Computed values

| formula | space group | system | functional | theoretical band-gap energy [eV] | lab value |
|---|---|---|---|---|---|
| Ta$_{3}$Cu$_{2}$Al$_{3}$ | P3m1, No. 156 | - | HISS | 0.00 | - |
| TiSbP$_{3}$ | Pm, No. 6 | - | PBEsol+DMFT | 0.00 | - |
| fluorite-type RaF$_{2}$ | - | (110) facet, 11.2 Å thick | HSEsol | 6.83 | - |
| HgS | P4$_{2}$/mnm, No. 136 | (110) facet, 12.7 Å thick | DFT (PBEsol) | 0.44 | bulk HgS (P3221): band gap = 2.0 eV |
| Fe4Pt5Ni | P4/mmm | (110) surface, 7.6 Å film | HISS | 0.00 | - |
| Y$_{4}$InSe$_{2}$S | I4/mmm, No. 139 | - | HSE06 hybrid DFT | 0.00 | - |
| RaFAt | P4/nmm, No. 129 | (101) facet, 8.3 Å thick | mBEEF | 3.01 | - |
| TiTe$_{2}$ | R-3m, No. 166 | nanosheet, layer count 1 | DFT-LDA | 0.00 | bulk TiTe2 (P-3m1): band gap = 0 eV (metallic, no gap) |
| MgZn2-type CaCd$_{2}$ | - | (10-10) facet, 5.1 Å thick | r²SCAN+SOC | 0.00 | - |
| ordered Hg$_{0.6}$Zn$_{0.4}$Te | R3m, No. 160 | - | HSE06 hybrid DFT | 0.54 | - |
| SrSeO3 | P21/m | (100) surface, 4.2 Å film | HSE12 | 5.85 | - |
| LaAgPb | - | (11-20) film, about 7 Å thick, with Cu for the outermost Ag | r2SCAN meta-GGA | 0.00 | - |
| Cd$_{2}$HgZn$_{3}$Te$_{6}$ | P31m, No. 157 | - | r2SCAN meta-GGA | 1.04 | - |
| La$_{3}$Co$_{2}$Ge$_{4}$ | C2/m, No. 12 | (010) facet, 6.2 Å thick | HISS | 0.00 | - |
| SrAu$_{2}$ZnGa | I-4m2, No. 119 | - | DFT (PBEsol) | 0.00 | - |
| BaSrTl4S4 | P2/m | - | rVV10 | 1.45 | - |
| Fe$_{5}$CoNi$_{4}$ | - | (110)-oriented slab, ~8 Å thick ({310} of the parent tetragonal lattice), outermost Fe replaced by Mn | r2SCAN meta-GGA | 0.00 | - |
| Cd$_{6}$TeSe$_{5}$ | P1, No. 1 | - | r2SCAN meta-GGA | 0.45 | - |
| Sn$_{5}$Se$_{5}$S | C2/m, No. 12 | (100) facet, 18.3 Å thick | HSE12s | 0.00 | - |
| SrLa$_{4}$Mg | P4/mmm, No. 123 | - | SOGGA | 0.00 | - |
| ordered Mg$_{0.4}$Zn$_{0.6}$S$_{0.2}$Se$_{0.8}$ | R3m, No. 160 | - | HSE06 hybrid DFT | 2.63 | - |
| Hf$_{6}$InN | R-3, No. 148 | (11-20) facet, 8.4 Å thick | r2SCAN meta-GGA | 0.00 | - |
| HfAuIn | I4/mmm, No. 139 | (110) facet, 9.5 Å thick | HSE12 | 0.00 | - |
| ordered ZnSn$_{0.75}$Si$_{0.25}$P$_{2}$ | C2, No. 5 | - | DFT (PBEsol) | 1.06 | - |